[PET-OMat-S (machine-learned potential)] Sc3GaO (scandium gallium oxide) (space group No. 221): polycrystalline P-wave velocity = 6.431 km/s, transverse elastic wave velocity in the polycrystal = 3.740 km/s, Debye temperature from elastic constants = 484.1 K
[DFT-LDA] Li6SbAs (space group No. 129), 2:2 superlattice: electron effective mass = 0.40 m_0
[HSE12] BaSr2Cu3O6 (barium strontium copper oxide) (space group No. 12): calculated band gap E_g = 0.00 eV
[DFT (PBEsol)] Mg3SnS4 (magnesium tin sulfide) (space group No. 123): bulk modulus B = 71 GPa
[DFT (PBEsol)] Ag-Au-In-Bi compound AgAuIn2Bi2 (space group No. 22): lowest optical-branch frequency at the BZ center (negative for an imaginary mode) = 36.51 cm^-1
[HSE06 hybrid DFT] ScTiCu4SiAl (space group No. 123): density of electronic states g(E) within roughly 0.2 eV on either side of the Fermi level = 0.278 states/eV per atom
[HSE06 hybrid DFT] Sc3Pd2Al3Si (space group P-62m): lowest optical-branch frequency at the BZ center (negative for an imaginary mode) = 108.1 cm^-1
[HSE06 hybrid DFT] CdHgZn2Te4 (cadmium mercury zinc telluride) (space group No. 8), ε_[100] = +1%, uniaxial: calculated band gap E_g = 1.20 eV
[r²SCAN+rVV10] V4GeSn3 (space group Amm2): density of electronic states g(E) within roughly 0.2 eV on either side of the Fermi level = 1.085 states/eV per atom
[PET-MAD-S 1.6 (machine-learned potential)] In2SnSTe2 (space group P3m1): lowest optical-branch frequency at the BZ center (negative for an imaginary mode) = 48.15 cm^-1
[r²SCAN+rVV10] Sc2TiB6 (space group P6/mmm): calculated band gap E_g = 0.00 eV
[HISS] SnSi4Ge3C2 (space group No. 44): calculated band gap E_g = 0.00 eV
[HSE06 hybrid DFT] orthorhombic copper germanium selenide, under biaxial strain of +1% in the (010) plane: mean atomic volume = 22.1 A^3/atom; vs measured: unstrained Cu2GeSe3 (Cc): volume = 21.48 Å³/atom (293 K, diffraction)
[DFT (PBEsol)] Ni4BP (space group No. 123): lowest optical-branch frequency at the BZ center (negative for an imaginary mode) = 148.4 cm^-1, 300 K lattice-scattering resistivity in the basal plane = 10.15 μΩ-cm, phonon-induced electrical resistivity in the c direction at 300 K = 8.034 μΩ-cm, λ = 0.312, electronic mean free path at T = 300 K = 12.29 nm
[HSE06 hybrid DFT] HfNiSi (hafnium nickel silicide) (space group No. 129): calculated band gap E_g = 0.00 eV
[r2SCAN meta-GGA] MgPd2Ga (space group P4/mmm) (remark: doubtful: it relaxed to a cell whose proportions differ from the given one's by over 8%): density of electronic states g(E) within roughly 0.2 eV on either side of the Fermi level = 0.355 states/eV per atom, Fermi velocity averaged over the Fermi surface = 7.844 10⁵ m/s, Hill shear modulus = 34.13 GPa, E_Hill = 94.35 GPa, C11 = 205.7 GPa, C12 = 69.75 GPa
[HSE06 hybrid DFT] Rb2VMnF6 (rubidium vanadium manganese fluoride) (space group No. 225): mean atomic volume = 15.1 A^3/atom
[OFR2] WNi2 (space group Immm): mean atomic volume = 12.0 A^3/atom
[HSE06 hybrid DFT] GaAl2N3 (space group P3m1), +1% biaxial strain in the (0001) plane: calculated smallest valence-to-conduction band gap at the same k-point = 4.257 eV; vs measured: GaAl2N3 (alloy, P63mc): band gap = 4.87 eV (film, optical transmittance and reflectance)
[PET-OMat-S (machine-learned potential)] PtSi4C4Sn (space group P3m1), +1.5% biaxial strain in the (11-20) plane (remark: without LO-TO splitting): maximum zone-center phonon frequency (no LO-TO splitting) = 844 cm^-1
[DFT (PBEsol)] Sc-Zr-Ti-Cu compound Sc2ZrTiCu8 (space group No. 139): calculated band gap E_g = 0.00 eV
[PET-MAD-S 1.6 (machine-learned potential)] B3N2P (space group No. 119), ε_[110] = -1.6%, uniaxial: mean atomic volume = 7.5 A^3/atom
[HSE06 hybrid DFT] Ga3AsBi2 (space group No. 156), at the lattice parameters of Ga3AsSb2: density of electronic states g(E) within roughly 0.2 eV on either side of the Fermi level = 0.038 states/eV per atom
[HSE06 hybrid DFT] Lu4PdPt3P4 (lutetium palladium platinum phosphide) (space group No. 42): mean atomic volume = 18.2 A^3/atom